Task: estimate the r2SCAN meta-GGA result for K2Mg2ZnO4 (No. 15).
Answer: density 3.23 g/cm³, energy above competing phases 48 meV/atom and cohesive energy 4.09 eV/atom

Task: estimate the r2SCAN+U result for a (110)-oriented Fe3CrV4O16 surface (No. 5).
Answer: surface energy 0.5 J/m2

Task: estimate the HSE06 hybrid DFT result for SrNb2O4 (No. 57).
Answer: calculated least direct gap 2.22 eV and calculated band gap with spin-orbit coupling 1.89 eV

Task: estimate the r2SCAN+rVV10 result for Co3O4 (Fd-3m).
Answer: calculated least direct gap 1.30 eV

Q: What does r2SCAN+rVV10 give for MgIn2GeN4 (Pmn21)?
A: The shear modulus is 70 GPa and the Young's modulus is 183 GPa.

Q: What does HSE06+D3 give for wurtzite LiBr (P63mc)?
A: The calculated band gap is 6.3 eV.
Experimentally, LiBr (Fm-3m) has a band gap of 7.6 eV.

Q: What does r2SCAN meta-GGA give for CaPd3Cu2 (No. 191)?
A: The density is 8.01 g/cm³, the energy above competing phases is 44 meV/atom, the cohesive energy is 4.07 eV/atom and the states at Fermi level is 0.37 per eV per atom.

Q: What does r2SCAN meta-GGA give for TiNi6Zn5 (Cmmm)?
A: The bulk modulus is 171 GPa.

Task: estimate the r2SCAN meta-GGA result for BaGd2Mn2O7 (No. 136).
Answer: volume 13 Å³/atom
In the lab, BaGd2Mn2O7 (P42/mnm) shows a volume of 13.17 Å³/atom (diffraction).

Q: What does evGW0 from r2SCAN give for BeSiP2 (No. 122)?
A: The least direct gap by evGW0 is 2.19 eV.

Q: What does r2SCAN meta-GGA give for a (101)-oriented Zr2TiC2 surface (No. 12)?
A: The work function is 3.4 eV.

Task: estimate the r2SCAN meta-GGA result for La2Pd4Cu3 (No. 64).
Answer: formation energy -0.5 eV/atom

Q: What does r2SCAN meta-GGA give for a (001)-oriented Ta5Nb2W5 surface (No. 12)?
A: The surface energy is 2.8 J/m2.

Q: What does r2SCAN+rVV10 give for the (10-14) surface of L11 PdAg (R-3m)?
A: The surface energy is 1.7 J/m2.

Task: estimate the r2SCAN+rVV10 result for InSbS2 (R-3m).
Answer: volume 25 Å³/atom

Q: What does RPBE give for a (110)-oriented Mn2Sc2O7 surface (No. 227)?
A: The adsorption energy of OH by RPBE is -0.23 eV, the adsorption energy of OOH by RPBE is 2.84 eV and the adsorption energy of OH less that of OOH by RPBE is -3.072 eV.

Q: What does r2SCAN meta-GGA give for a (001)-oriented NaBa4Al2B8O18Cl3 surface (No. 102)?
A: The surface energy is 1.1 J/m2.

Q: What does RPBE give for a (001)-oriented Sc3NiC4 surface (No. 71) (slab: large)?
A: The adsorption energy of O by RPBE is -1.654 eV.

Task: estimate the r2SCAN meta-GGA result for an interstitial C atom in Cu5Ge2 (No. 63).
Answer: volume that one added C atom takes up 12.3 Å³ and change of the cell's net moment with one C atom added 0.00 μB

Q: What does r2SCAN meta-GGA give for C14 TiZn2 (P63/mmc)?
A: The shear modulus is 79 GPa and the Young's modulus is 194 GPa.

Task: estimate the r2SCAN meta-GGA result for the (113) surface of CeIrZn2 (Cmcm).
Answer: work function 3.8 eV

Q: What does r2SCAN+rVV10 give for MnVTe3 (No. 11)?
A: The density is 6.42 g/cm³, the energy above competing phases is 39 meV/atom, the cohesive energy is 3.70 eV/atom and the states at Fermi level is 0.37 per eV per atom.

Task: estimate the r2SCAN meta-GGA result for a (114)-oriented ThMg2Pd5 surface (No. 139).
Answer: adsorption energy of C by r2SCAN 3.249 eV, adsorption energy of CH3 by r2SCAN 0.71 eV and adsorption energy of C less that of CH3 by r2SCAN 2.54 eV

Q: What does r2SCAN meta-GGA give for La3Al5O12 (No. 230)?
A: The depth of the self-trapped hole's level is 1.84 eV and the hole self-trapping energy is 0.449 eV.

Task: estimate the HSE06 hybrid DFT result for PdN6O14 (P21/c).
Answer: calculated band gap 2.1 eV

Q: What does the study of adsorption in HSE06+D4 (starting from r2SCAN's structures) give for a (100)-oriented Nb5Ga2Sb surface (No. 140)?
A: The adsorption energy of O by HSE06+D4 is -2.576 eV.

Task: estimate the r2SCAN meta-GGA result for Ti4AlC2 (No. 63).
Answer: bulk modulus 169 GPa

Q: What does r2SCAN meta-GGA give for Rb2CuF5 (No. 123)?
A: The density is 3.74 g/cm³, the energy above competing phases is -70 meV/atom and the cohesive energy is 3.64 eV/atom.

Q: What does r2SCAN meta-GGA give for BaAl2O(BO3)2 (R32)?
A: The density is 3.02 g/cm³, the energy above competing phases is 18 meV/atom and the cohesive energy is 6.52 eV/atom.

Task: estimate the r2SCAN meta-GGA result for Zn3Ta2O8 (No. 15).
Answer: electronic permittivity by r2SCAN 4.15

Task: estimate the r2SCAN meta-GGA result for a (01-15)-oriented eta-Hf3N2 surface (remark: on (01−15), with the saddle 0.67 eV below the gas).
Answer: barrier to splitting gaseous H2O in r2SCAN 0.00 eV

Task: estimate the r2SCAN meta-GGA result for a (100)-oriented Zn2Sn3O8 surface (No. 12).
Answer: surface energy 0.4 J/m2